When CdSbI (P21/m) is calculated with rMGGAC, the calculated E_g is 0.9 eV. In the lab, CdO (Fm-3m) shows a smallest direct gap of 2.3 eV (approximate). When wurtzite cadmium oxide (B4-type starting model) is calculated with HSE, the calculated min. direct gap is 1.114 eV. When Bi2RuAlO6 (R-3) (+1.5% biaxial strain in the (0001) plane) is calculated with LDA (VWN), the magnetization M is 0.1 μB/atom. We ran GGA-PBEsol on Ge6SSe3Te2 (P3m1) ((0001) in-plane biaxial strain of +2%) and found that its total energy per atom referenced to zero strain is 5.749 meV atom⁻¹ and its average of the two in-plane principal stresses (tension taken as positive) is 2.101 GPa. We ran GGA-PBEsol on LiNbRuPb (F-43m) and found that its bulk modulus is 155 GPa. When Cs2MoI3Br3 (P-3m1) ((0001) in-plane biaxial strain of +2%) is calculated with GGA-PBEsol, the D(E) averaged from about 0.4 eV below to about 0.4 eV above E_F is 0.424 states/eV per atom, the spin polarization near E_F is 91.78 %, the largest on-site spin moment is 1.638 μ_B, the total energy per atom referenced to zero strain is 2.763 meV atom⁻¹ and the average of the two in-plane principal stresses (tension taken as positive) is 0.581 GPa. When Ti3S3Se2Te (P3m1) is calculated with r2SCAN+rVV10, the D(E) averaged from about 0.2 eV below to about 0.2 eV above E_F is 0.288 states/eV per atom. When FeGe2F6 (P-1) (-3% biaxial (001) strain at constant perpendicular cell length) is calculated with HSE, the largest on-site spin moment is 3.736 μ_B. We ran GGA-PBEsol on Zr3O (P-31c) and found that its D(E) averaged from about 0.4 eV below to about 0.4 eV above E_F is 0.581 states/eV per atom. We ran GGA-PBEsol on Sc3CrHf3N8 (R-3m) and found that its lattice parameter a is 6.228 Å, its unit-cell parameter c is 15.35 Å, its density is 8.062 g/cm^3 and its mean nearest-neighbour distance is 2.139 Å. We ran r2SCAN+rVV10 on Ge2ZrF8 (C2/m) (+0.5% uniaxial strain along [010]) (remark: doubtful: differences from other cells or methods may come from unequal k-meshes, smearings or other settings) and found that its electron effective mass m* is 1.79 m0. We ran TASK on GaAl6P6Sb (R3m) and found that its calculated E_g is 0.5 eV. We ran MACE-MPA-0+D3(BJ) (machine-learned potential) on La3AsOS2 (C2/m) and found that its mean atomic volume is 24 Å³/atom. We ran SevenNet-l3i5 (machine-learned potential) on WRu2Co (Pmm2) and found that its bulk modulus is 286 GPa. We ran r²SCAN on SrY4Ag5 (P4/mmm) and found that its mean atomic volume is 25 Å³/atom. We ran r²SCAN on IrCo3Ni (Imm2) ((010) in-plane biaxial strain of +2%) and found that its mean atomic volume is 12 Å³/atom. We ran vdW-DF3-opt2 on Cu5Ge (R32) (uniaxial [11-20] strain of +1.5%, laterally clamped) and found that its D(E) averaged from about 0.2 eV below to about 0.2 eV above E_F is 0.281 states/eV per atom. We ran PET-OMat-S (machine-learned potential) on TiIrNi2Ge2 (P4mm) and found that its Voigt–Reuss–Hill shear modulus is 49.91 GPa, its Young's modulus (Voigt–Reuss–Hill average) is 136.9 GPa, its C11 is 215.2 GPa, its C12 is 148.8 GPa, its C13 is 152.6 GPa and its C33 is 284.8 GPa. When CsTiI3 (P63/mmc) ((10-10) in-plane biaxial strain of -1%) is calculated with r²SCAN, the spin polarization near E_F is 99.41 % and the largest on-site spin moment is 1.359 μ_B. When TiNb2 (P63/mmc) is calculated with HSE, the calculated E_g is 0.0 eV. We ran r²SCAN on Ni4TiSi3 (Cmm2) (remark: without LO-TO splitting) and found that its highest Γ-point phonon frequency is 406 1/cm. When Ta4NbGa3 (I4/mmm) is calculated with r²SCAN (remark: doubtful: two programs disagree under PBEsol), the imaginary refractive index (589 nm) is 3.270. When MgZnIn2 (R-3m) (keeping the AgZnIn2 lattice) is calculated with GGA-PBEsol (remark: doubtful), the Fermi velocity averaged over the Fermi surface is 11.85 10⁵ m/s. When C12H4Br4O2 (P21/c) is measured, the volume is 14.55 Å³/atom (100 K, diffraction). We ran PET-OMAD-S+D3(BJ) (machine-learned potential) on C12H4Br4O2 (P21/c) and found that its mean atomic volume is 14 Å³/atom.